DFT results

At the r²SCAN+rVV10 level, rhombohedral PbSb$_2$P$_6$O$_{22}$ (R$\bar{3}$, No. 148) shows a volume per atom of 13 Å³ per atom.
At the r2SCAN meta-GGA level, orthorhombic W$_3$Ti (Immm, No. 71) shows a volume per atom of 16 Å³ per atom.
At the r²SCAN+rVV10 level, the (10-11) surface of Ir7As5Te3Se8 (R3) (remark: may be polar) shows a surface energy σ of 1.4 J m-2.
According to r2SCAN meta-GGA, the (100) surface of La5Th3Ge6 (P1) has a surface energy σ of 1.1 J m-2.
At the HSE06 hybrid DFT level, wurtzite-derived beta-copper(I) gallium oxide (no spin) shows a ΔH$_f$ of -1.3 eV atom⁻¹.
At the r2SCAN meta-GGA level, monoclinic Ac$_4$SbSi$_2$O$_8$F (P2$_1$/m, No. 11) shows a G of 41 GPa and a Young modulus of 108 GPa.
At the r²SCAN+rVV10 level, cubic Ac$_3$SbTe$_3$ (P2$_1$3, No. 198) shows a magnetization M of 0.0 μ_B/atom.
At the r²SCAN+rVV10 level, spinel tritin tetranitride shows a magnetization M of 0.0 μ_B/atom.
According to r2SCAN meta-GGA, the (001) surface of Ir3PtP2 (I41md) has a surface energy σ of 1.7 J m-2.
According to r²SCAN+rVV10, cubic KTeO$_3$ (Fm$\bar{3}$m, No. 225) has a bulk modulus B of 152 GPa.
At the r2SCAN meta-GGA level, tetragonal HfYGe (P4/nmm, No. 129) shows a G of 52 GPa and a Young modulus of 132 GPa.
According to r2SCAN meta-GGA, Nb14CoAl6C7 (P63/m) has a ΔH$_f$ of -0.5 eV atom⁻¹.
At the r²SCAN+rVV10 level, CsRbPtGe2 (P-1) shows a magnetization M of 0.0 μ_B/atom.
At the B3LYP level, triclinic V$_2$TiHgSr$_2$O$_{10}$ (P$\bar{1}$, No. 2) shows a theoretical direct band gap of 4.43 eV, a crystallographic density D$_x$ of 4.85 g/cc and an E$_{hull}$ (compound itself excluded from the hull) of 41 meV atom⁻¹.
According to r2SCAN meta-GGA, orthorhombic Ho$_6$AsP$_4$ (Cmcm, No. 63) has a crystallographic density D$_x$ of 7.66 g/cc, an E$_{hull}$ (compound itself excluded from the hull) of 1 meV atom⁻¹ and a D(E$_F$) of 0.31 per eV per atom.
According to r²SCAN+rVV10, monoclinic NbCuF$_8$ (P2$_1$/c, No. 14) has a bulk modulus B of 22 GPa.
At the r²SCAN+rVV10 level, orthorhombic Be$_4$ZnSe$_5$ (530) (Cmc2$_1$, No. 36) shows an ionization potential (IP) of 6.2 eV.
According to r²SCAN0, orthorhombic strontium hafnium oxide (Pnma, No. 62) has a theoretical bandgap of 7.0 eV. In the lab, SrHfO3 (Pnma) shows a band gap of 6.1 eV (film, spectroscopic ellipsometry).
According to r²SCAN+rVV10, thallium indium sulfide-III (P6$_3$/mmc, No. 194) has a magnetization M of 0.0 μ_B/atom.
According to r2SCAN meta-GGA, triclinic Ba$_{31}$O$_{31}$HBr (P1, No. 1) has a theoretical bandgap of 2.6 eV.
According to r²SCAN+rVV10, monoclinic Al$_6$ZnAs$_4$Se$_4$ (Pm, No. 6) has a bulk modulus B of 57 GPa.
According to r2SCAN meta-GGA, triclinic N$_3$H$_{12}$NaSn$_4$F$_{12}$ (P1, No. 1) has a magnetization M of 0.0 μ_B/atom.
At the HSE06 hybrid DFT level, tetragonal Al$_2$Ru (I4/mmm, No. 139) shows a theoretical direct band gap of 1.18 eV and a theoretical band gap with SOC of 0.46 eV. In experiments on Al2Ru (Fddd), the band gap is 0.3 eV (polycrystal, 95% dense, Arrhenius fit of resistivity above 500 K).
At the r²SCAN+U+rVV10 level, orthorhombic TcCuO$_4$ (010) (Pbcn, No. 60) shows an ionization potential (IP) of 6.0 eV.